At the r²SCAN level, Ga₂AlAs₂P in No. 156 shows a bulk elastic modulus of 79 GPa. According to GGA-PBEsol, NbNi5 in C2/m has a D(E) averaged from about 0.2 eV below to about 0.2 eV above E_F of 0.824 states/eV per atom, a Hill shear modulus of 92.63 GPa, a Young's modulus (Voigt–Reuss–Hill average) of 245.2 GPa, a Hill-averaged Poisson ratio of 0.324, a speed of sound (longitudinal, polycrystalline) of 6.152 km/s and an aggregate shear-wave velocity V_S of 3.141 km/s. According to HSE, RbTe in No. 189 (at 1 GPa) has a calculated energy band gap of 1.14 eV. At the GGA-PBEsol level, Cr₃Al₄ in No. 139 shows a D(E) averaged from about 0.2 eV below to about 0.2 eV above E_F of 0.485 states/eV per atom, a degree of spin polarisation around E_F of -15.06 %, a largest single-site spin moment (m_max) of 1.843 μ_B, a MAE (positive for easy axis) of 0.023 meV per atom, a magneto-crystalline anisotropy energy (MAE) per volume (positive values favour an easy axis) of 0.275 MJ/m³ and an orbital contribution to the magnetic moment of the most magnetic element of 0.001 μ_B. At the r²SCAN+rVV10 level, C₂₈H₂₂O₂S₄ in No. 14 (at 0.5 GPa) shows an atomic volume of 10.1 Å³ per atom. Experimentally, C28H22O2S4 (P21/c) at ambient pressure has a volume of 10.96 Å³/atom (173 K, diffraction). At the DFT-LDA level, Al₄ZrHfO₁₀ in No. 38 shows a reciprocal of the direction-averaged inverse hole effective mass of 1.070 m0. At the PET-MAD-S 1.6+D3(BJ) (machine-learned potential) level, C₄H₄N₈ in No. 14 (at 6 GPa) shows a lowest Γ-point phonon frequency excluding acoustic modes (imaginary reported as negative) of 61.86 cm-1. At the MS-B86bl level, DyPtPb in No. 216 (remark: not the ground state) shows a magnetic moment per atom of 1.66 μ_B/atom. According to vdW-DF3-opt2, CH₅NSe₂ in No. 7 (at 4 GPa) has a calculated E_g^dir of 0.775 eV. According to HSE, ZrZnPbAl in No. 47 (remark: doubtful) has an avg. Fermi velocity v_F of 7.567 10⁵ m/s. At the HSE level, Ca6SiGeO2 in P4/mmm shows a bulk elastic modulus of 64 GPa. At the HSE level, MnAl6Sn2 in P-62m (remark: doubtful) shows a lowest Γ-point phonon frequency excluding acoustic modes (imaginary reported as negative) of 60.07 cm-1.